Simulation summary

HSE06+D3(BJ) run on triclinic C₆H₂B₂Cl₂Se₄ in P1̄, triclinic, -3% equibiaxial strain in (001), other strain components zero finished: calculated smallest direct gap = 3.842 eV
HSE06+D3 run on hexagonal bismuth selenobromide in P6₃mc, hexagonal finished: calculated smallest direct gap = 2.038 eV, GH = 9.57 GPa, Hill-averaged Young's modulus = 23.90 GPa, C11 = 54.33 GPa, C12 = 17.85 GPa, C13 = 6.05 GPa; vs expt.: BiSeBr (Pnma): smallest direct gap 1.54 eV (film, room-temperature photoluminescence peak)
DFT (PBEsol) run on hexagonal InGaS₃ in P6₁, hexagonal, biaxially strained by -1% in the (0001) plane finished: calculated smallest direct gap = 2.049 eV; vs expt.: unstrained InGaS3 (P61): band gap 2.73 eV (imaging spectroscopic ellipsometry)
HSE06 hybrid DFT run on rhombohedral PbB₂ZrO₆ in R3̄, rhombohedral finished: calculated smallest direct gap = 5.589 eV, direction-averaged hole mass mh (harmonic mean) = 1.669 m_0
DD-RSH-CAM run on InAl5P2As4 in P3m1 finished: calculated smallest direct gap = 1.942 eV
HSE06 hybrid DFT run on Ba3Sn2O7 in Cmmm finished: calculated smallest direct gap = 3.613 eV
M06-HF run on wurtzstannite CZTS finished: calculated smallest direct gap = 7.252 eV
SCAN run on cubic PbTi₂SnO₆ in Fm3̄m, cubic, external pressure of 8 GPa finished: calculated smallest direct gap = 1.566 eV
HSE06 hybrid DFT run on monoclinic Pb₂H₂Cl₄ in P2₁/c, monoclinic finished: calculated smallest direct gap = 2.020 eV, direction-averaged hole mass mh (harmonic mean) = 1.249 m_0
r2SCAN meta-GGA run on monoclinic Al₈N₂AsP₃Sb₂ in C2, monoclinic finished: calculated smallest direct gap = 1.252 eV
M06-2X run on 2H-ScCuO₂ in P6₃/mmc, hexagonal, uniaxially strained by +0.75% along [0001] (remark: doubtful: the step to a band edge, which was taken from another method's bands, may not hold here) finished: calculated smallest direct gap = 7.069 eV; vs expt.: unstrained ScCuO2 (3-layer polytype, R-3m): optical gap 3.88 eV (powder, UV-vis absorption spectra)
HSE06+D3 run on MgAl2SnO6 in P-3m1, at 4.5 GPa finished: calculated smallest direct gap = 1.678 eV, 50th-percentile optical transition energy = 12.91 eV